DFT results

AlP in P63mc, hexagonal, P = 10 GPa by r2SCAN+D4 → ε(0) 9.2 [observed: AlP (zincblende, F-43m) at ambient pressure: static permittivity = 9.8 (298 K)]
Pb6SSe2Te3 in C2, monoclinic, +2.4% equibiaxial strain in (100) by SevenNet-l3i5 (machine-learned potential) → V/N 33.0 Å³/atom
Mn6InGaC2 in P4/mmm, tetragonal, -3% equibiaxial strain in (001) by PBE → perpendicular strain ε_⊥ along the (001) normal 1.780 %
TiAl in P4/nmm, tetragonal, uniaxially strained by +2% along [110] by RPBE → density of states N(E) averaged over approximately E_F ± 0.2 eV 0.991 states/eV per atom, stress along the uniaxial loading direction (positive for tension) 1.430 GPa
MgCd2Zn2S5 in C2/m, monoclinic by PBE → calculated VBM–CBM gap 0.25 eV
ordered Si0.5Ge0.5 in P-3m1, trigonal by GFN1-xTB (tight binding) (remark: without LO-TO splitting) → maximum zone-center phonon frequency (no LO-TO splitting) 439 cm^-1 [observed: Si0.5Ge0.5 (diamond-type random alloy, Fd-3m): highest zone-centre phonon = 490 cm⁻¹ (film, 300 K, Raman scattering)]
La2NiZnS6 in R-3, rhombohedral, P = 1 GPa by r2SCAN → electronic DOS g(E_F) 0.340 states/eV per atom
ordered Si2.5Ge0.5N4 in Cc, monoclinic by GLLB-SC → calculated VBM–CBM gap 6.58 eV
AlB5As6 in P-6m2, hexagonal by PBE+D3(BJ) → V/N 19.1 Å³/atom
SnSrHfTiO6 in Pmm2, orthorhombic by LDA+U → calculated VBM–CBM gap 1.79 eV
PbSn4S5 in I4/mmm, tetragonal, -0.8% equibiaxial strain in (001) by WC → V/N 24.2 Å³/atom
ordered In0.8Al0.2P in Imm2, orthorhombic, P = 8 GPa by PBE → hole conductivity effective mass (directional harmonic mean) 0.229 m_0
WMoS4, sheet by PBEsol → lattice constant a 3.143 Å, b-axis lattice constant 5.446 Å, average nearest-neighbor distance 2.394 Å, out-of-plane distance between the outermost atoms 3.126 Å, distance from tungsten to the closest atom in its first coordination shell 2.392 Å, maximum first-shell bond length around tungsten 2.397 Å
AlOCl in Pmmn, orthorhombic by MACE-MPA-0+D3(BJ) (machine-learned potential) → lowest zone-center optical phonon frequency (negative if imaginary) 112.9 cm^-1
SnSi11 in R3, rhombohedral, +3% equibiaxial strain in (0001) by SevenNet-l3i5 (machine-learned potential) → V/N 22.4 Å³/atom
Bi2GaAlO6 in P-6m2, hexagonal by SevenNet-0+D3(BJ) (machine-learned potential) → ΔE_f -1.80 eV per atom
Bi in P4/nmm, tetragonal by PBE+D3(BJ) (remark: doubtful: it includes the strain energy of another functional's geometry) → energy relative to the Pm-3m phase -20.07 meV per atom
Mn2FePd3 in Cmmm, orthorhombic by LDA → lattice constant a 3.815 Å, b-axis lattice constant 11.54 Å, lattice parameter c 3.608 Å, mass density 10.14 g/cm³, average nearest-neighbor distance 2.614 Å, distance from iron to the closest atom in its first coordination shell 2.625 Å
rhombohedral LaAlO3 in R-3c, rhombohedral, +2% equibiaxial strain in (0001) by r2SCAN0 → calculated min. direct gap 6.740 eV [observed: unstrained LaAlO3 (perovskite, R-3c): band gap = 5.6 eV]
Bi3Sb in Cm, monoclinic, uniaxially strained by +0.75% along [100] by PBE (remark: doubtful) → density of states N(E) averaged over approximately E_F ± 0.2 eV 0.093 states/eV per atom
InAlCO in P63mc by MACE-MPA-0 (machine-learned potential) → elastic tensor component C44 44.79 GPa, Poisson's ratio (Hill) 0.320, longitudinal wave speed c_L in a polycrystal 6.795 km/s, transverse elastic wave velocity in the polycrystal 3.496 km/s, Debye temperature derived from elastic moduli 495.3 K
h-ScN in P63/mmc, hexagonal by PBE → calculated min. direct gap 1.131 eV [observed: ScN (rock-salt, Fm-3m): smallest direct gap = 2.1 eV]
ordered Si0.5Ge0.25Sn0.25 in Pmm2, orthorhombic, -2.4% equibiaxial strain in (001) by PBE → lattice constant a 3.997 Å, b-axis lattice constant 4.023 Å, lattice parameter c 5.967 Å, mass density 4.284 g/cm³, average nearest-neighbor distance 2.447 Å, distance from germanium to the closest atom in its first coordination shell 2.433 Å
TaNBr in P3m1, at 1.5 GPa by LDA → density of states N(E) averaged over approximately E_F ± 0.4 eV 0.415 states/eV per atom
RuIrO4 in P-421m, -3% biaxial strain in the (110) plane by r2SCAN → V/N 10.1 Å³/atom
ordered W0.5Mo0.5N in P63/mmc, hexagonal, -1.5% equibiaxial strain in (0001) by r2SCAN → density of states N(E) averaged over approximately E_F ± 0.2 eV 0.300 states/eV per atom, avg. in-plane stress (+ = tension) -12.64 GPa
GdScO3 in P3m1 by SevenNet-0 (machine-learned potential) → elastic tensor component C11 204.8 GPa, elastic tensor component C12 156.4 GPa, elastic tensor component C13 79.11 GPa, elastic tensor component C33 134.5 GPa, elastic tensor component C44 56.35 GPa
ordered Ga0.5In0.5As in C2/m, monoclinic by PBE → ΔE_f -0.02 eV per atom
Ca4AlBi in P4mm, tetragonal by WC → density of states N(E) averaged over approximately E_F ± 0.2 eV 0.729 states/eV per atom
CdSnS2 in P4mm, tetragonal by RPBE (remark: doubtful) → density of states N(E) averaged over approximately E_F ± 0.2 eV 0.102 states/eV per atom
GaAl2 in P-3m1, trigonal, +2.4% equibiaxial strain in (0001) by PET-OMat-S (machine-learned potential) → strain energy E_s 4.422 meV per atom, avg. in-plane stress (+ = tension) 1.693 GPa
L12 Fe3Pt in Pm-3m, at 9 GPa by RPBE → V/N 12.9 Å³/atom [observed: Fe3Pt (Pm-3m) at ambient pressure: volume = 12.97 Å³/atom (diffraction)]